Task: estimate the PBEsol result for YCdInO4 in R3m (external pressure of 7.5 GPa).
Answer: average volume per atom 14.2 Å³/atom

Q: What does PET-OMat-S (machine-learned potential) give for WBiO4 in I41/a?
A: The average volume per atom is 13.9 Å³/atom.

Q: What does optB88-vdW give for cubic CaZrO3 in Pm-3m?
A: The average volume per atom is 14.0 Å³/atom.
As measured, it has a volume of 12.99 Å³/atom (diffraction).

Q: What does PBEsol give for 3R-CaSi2 in R-3m ((0001) plane strained biaxially by +2.4%)?
A: The average volume per atom is 22.7 Å³/atom.
In experiments on unstrained CaSi2 (P-3m1), the volume is 22.25 Å³/atom (diffraction).